Calculations on NaInO2 (R-3m) with DFT (PBEsol) yield a volume per atom of 12 Å3/atom. With DFT-LDA, we obtain for rock-salt cadmium telluride a volume per atom of 27 Å3/atom. Experiment gives CdTe (F-43m) a volume of 34.01 Å³/atom (diffraction). With BLYP, we obtain for Ga4NPAs2 (I-4) (under biaxial strain of +1% in the (001) plane) an elastic strain energy of 1.615 meV atom⁻¹ and a mean biaxial stress (tension positive) of 1.175 GPa. With DFT-LDA, we obtain for ordered MgS0.125Se0.5Te0.375 (P3m1) an orientationally averaged effective hole mass (harmonic average) of 0.525 m₀. Calculations on ordered Bi2Se0.5S0.5 (P-3m1) with vdW-DF yield a density of states within about 0.4 eV of the Fermi energy of 0.501 states/eV per atom. With rigid-ion Morse (force field), we obtain for monoclinic ZrO2 (P21/c) (+1.2% uniaxial strain along [100]) a volume per atom of 12 Å3/atom. Measurements on unstrained ZrO2 (P21/c) find a volume of 11.88 Å³/atom (diffraction). Calculations on RbCuCoF5 (Imma) with PBE+U yield a maximum site-projected spin moment of 2.750 Bohr magnetons. With PET-OMAD-S (machine-learned potential), we obtain for PbSi4C5 (P3m1) an E_form of 0.2 eV atom⁻¹. Calculations on HfPtS4 (P2/m) with rVV10 yield a shear modulus (VRH average) of 22.65 GPa, a VRH Young's modulus of 57.49 GPa and a ν (Hill average) of 0.269. With WC, we obtain for Ga5N2Sb2As (C2) (remark: doubtful: it includes the strain energy of another functional's geometry) an E_form of -0.1 eV atom⁻¹. With r2SCAN+D4, we obtain for CuAu-I Ga0.5Al0.5As a volume per atom of 23 Å3/atom. With PW91, we obtain for Fe2Co3Pd3 (R-3m) (on the lattice of Fe2Co3Ni3) a density of states within about 0.2 eV of the Fermi energy of 0.895 states/eV per atom, a spin polarization near EF of -63.82 % and a maximum site-projected spin moment of 2.778 Bohr magnetons. With DFT (PBE), we obtain for CaIn2Al2 (Imm2) a calculated band gap of 0.0 eV. With DFT (PBEsol), we obtain for Ti2W3Cu (C2) a minimum distance from W to its nearest neighbors of 2.620 Å and a largest W–ligand distance in the first coordination shell of 2.933 Å. With r2SCAN meta-GGA, we obtain for ordered GaP0.75As0.25 (P-4m2) (at the lattice parameters of In4P3As) a frequency of the lowest Γ-point optical mode (negative values denote imaginary frequencies) of 67.31 cm⁻¹. With HSE06@PBE, we obtain for RbAsF6 (rubidium hexafluoroarsenate) (R-3) (at 3 GPa) a calculated minimum direct band gap of 7.573 eV.